| formula | case | experiment | functional | result |
|---|---|---|---|---|
| NbMoSe4 | sheet, +1.6% biaxial strain in its plane | - | PBEsol | electron work function 5.56 eV |
| silicon | - | volume 20.02 Å³/atom (298 K, diffraction) | PBEsol | volume per atom 20.1 Å³/atom |